First-principles data

MgPdPt4As (P4/mmm) by r2SCAN => electric field gradient (EFG) V_zz at magnesium nuclei -0.30 ×10²¹ V/m², EFG asymmetry (Mg) 0.00, abs(C_Q) for Mg 1.45 MHz, highest ν_NQR(Mg) 0.434 MHz, electric field gradient (EFG) V_zz at arsenic nuclei 3.64 ×10²¹ V/m², EFG asymmetry (As) 0.00
BaCa2MoO6 (R-3) by r2SCAN => electric field gradient (EFG) V_zz at oxygen nuclei -0.90 ×10²¹ V/m², EFG asymmetry (O) 0.98, abs(C_Q) for O 0.556 MHz, highest ν_NQR(O) 0.148 MHz
Rb3Ca2H7 (I4/mmm) by r2SCAN => shear modulus μ 15.5 GPa, Young's modulus E 37.3 GPa, Poisson coefficient 0.21, ρ 2.37 g/cm3, modulus of hydrostatic compression 21.1 GPa, universal anisotropy 0.13
Sr2Fe(BO3)2 (C2/m) by r2SCAN+U => VB1–VB2 splitting in the spin channel of the VBM 1.15 eV
NaInSeS (I2_12_12_1) by r2SCAN+rVV10 => per-atom electron population of the occupied In(5s) states 1.0, mean energy of the filled indium 5s states measured from the valence band edge -5.76 eV, per-atom electron population of the occupied In(5p) states 1.6, per-atom electron population of the occupied Se(4p) states 4.8, mean energy of the filled selenium 4p states measured from the valence band edge -1.43 eV, per-atom electron population of the occupied S(3p) states 4.9
In4Ti3Br12 (Cm) by r2SCAN+U+rVV10 => electron effective mass along b 4.9 m_0, effective mass of electrons at an angle of 7° to the crystallographic c axis 27 m_0
CuInZrS3 (P2_1/m) by r2SCAN => electron effective mass along b 0.43 m_0, effective mass of electrons at an angle of 9° to the crystallographic a axis 1.5 m_0, electron effective mass at 9° from the normal to the ab plane 11 m_0
GaAl2N3 (Cm) by r2SCAN => C46 7.4 GPa
SrLaAu2 (Amm2) by r2SCAN => Bader volume averaged over Sr sites 19.7 Å³, Bader volume averaged over La sites 24.9 Å³, Bader volume averaged over Au sites 34.4 Å³
Ba2Au3InGa4 (P-4m2) by r2SCAN => interband contribution to ε_2 at 3 eV 10, interband contribution to ε_2 at 5 eV 5.8
Ag3ZnGa6 (P-3m1) by r2SCAN => per-atom electron population of the occupied Ag(4d) states 9.8, Ag 4d-band center vs. E_F (occupied states) -5.48 eV, per-atom electron population of the occupied Zn(3d) states 10, Zn 3d-band center vs. E_F (occupied states) -7.91 eV, per-atom electron population of the occupied Ga(4s) states 1.3, Ga 4s-band center vs. E_F (occupied states) -5.90 eV
Fe3Am(BO3)4 (C2) by r2SCAN+U => electron effective mass along a 9.1 m_0
Ni4In (I4/m) by r2SCAN => volume-normalized absorption cross section of a small nanosphere in water (400–700 nm) 21 μm²/μm³, volume-normalized absorption cross section of a small nanosphere in water (700–1350 nm) 4.3 μm²/μm³
Na8TiAs4 (Fd-3m) by r2SCAN => shortest Ti–As distance 2.50 Å, shortest Na–Ti distance 2.97 Å, shortest Na–As distance 3.00 Å
CuNiFeTe3 (P2_1/m) by r2SCAN+rVV10 => per-atom electron population of the occupied Te(5s) states 1.9, Te 5s-band center vs. E_F (occupied states) -11.59 eV, per-atom electron population of the occupied Te(5p) states 4.4, Te 5p-band center vs. E_F (occupied states) -3.30 eV
C6H6N2O8U (Pc) by HSE06 => calculated bandgap 4.03 eV
Zr2PdCu2 (P4/mbm) by r2SCAN => mean atoms-in-molecules (AIM) charge on Zr 1.61 e, mean atoms-in-molecules (AIM) charge on Pd -1.08 e, mean atoms-in-molecules (AIM) charge on Cu -1.07 e
EuH2 (P63/mmc) by r2SCAN => Eu 5d PDOS at E_F (states/eV/Eu atom) 0.071, Eu 4f PDOS at E_F (states/eV/Eu atom) 0.10, H 1s PDOS at E_F (states/eV/H atom) 0.006
K3SbSe4 (R3c) by r2SCAN + SOC => valence-band spin splitting Δ_v 7 meV, valence-band spin-splitting coefficient α 0.13 eV Å, conduction band spin-splitting energy 0.00 meV
Li7P3S11 (P-1) by r2SCAN => volume 20.3 Å3/atom; vs lab value: volume = 19.75 Å³/atom (diffraction)
KHf2N3 (Cmcm) by r2SCAN => electron band mass 0.31 m_0
C36H30N4 (P-1) by r2SCAN+rVV10 => C44 5.9 GPa, C55 4.3 GPa, C66 5.1 GPa, C14 0.4 GPa, C15 -1.8 GPa, C16 -2.0 GPa
Ti8Al3 (C2/m) by r2SCAN (remark: metallic, and in good metals electrons carry most of the heat) => B/G 1.73, longitudinal wave velocity 6.85 km/s, transverse sound velocity 3.91 km/s, Debye sound velocity v_D 4.35 km/s, Debye temperature 506 K, lower limit of lattice thermal conductivity 1.2 W m⁻¹ K⁻¹
YRhCuSi2 (I-4m2) by r2SCAN => first-neighbor distance r(Si–Si) 2.37 Å, shortest Cu–Si distance 2.39 Å, shortest Rh–Si distance 2.39 Å, shortest Y–Si distance 3.08 Å
Y2NiIr3Ge4 (P-4m2) by r2SCAN => Y 4d PDOS at E_F (states/eV/Y atom) 0.60, Ni 3d PDOS at E_F (states/eV/Ni atom) 0.43, Ir 5d PDOS at E_F (states/eV/Ir atom) 0.44, Ge 4s PDOS at E_F (states/eV/Ge atom) 0.025, Ge 4p PDOS at E_F (states/eV/Ge atom) 0.30
Mg12AuIn3 (P4/mmm) by r2SCAN => density of electronic states at ε_F 0.35 per eV per atom
Rb2LiTlTe2 (Ibam) by r2SCAN+rVV10 => heat of formation -0.98 eV atom⁻¹
K5EuMo4O16 (P2/m) by r2SCAN => effective DOS N_v (T = 300 K) 3.8e+20 per cm³, VB1–VB2 splitting in the spin channel of the VBM 0.03 eV, splitting between the highest spin-up and highest spin-down valence states 0.14 eV
MgTi5S10 (P-1) by r2SCAN => per-atom electron population of the occupied Ti(3d) states 2.7, Ti 3d-band center vs. E_F (occupied states) -3.60 eV, per-atom electron population of the occupied S(3p) states 4.7, S 3p-band center vs. E_F (occupied states) -3.70 eV
V2Fe5 (I4/mmm) by r2SCAN => V 3d PDOS at E_F (states/eV/V atom) 0.52, Fe 3d PDOS at E_F (states/eV/Fe atom) 0.51
C15H19BBr2Fe (P-1) by r2SCAN+rVV10 => convex hull distance ΔE_hull 105 meV/atom, cohesive energy E_c 4.70 eV atom⁻¹, ρ 1.91 g/cm3
FrSn5Cl11 (C2/m) by r2SCAN+rVV10 => Bader volume averaged over Fr sites 43.0 Å³, Bader volume averaged over Sn sites 22.9 Å³, Bader volume averaged over Cl sites 30.9 Å³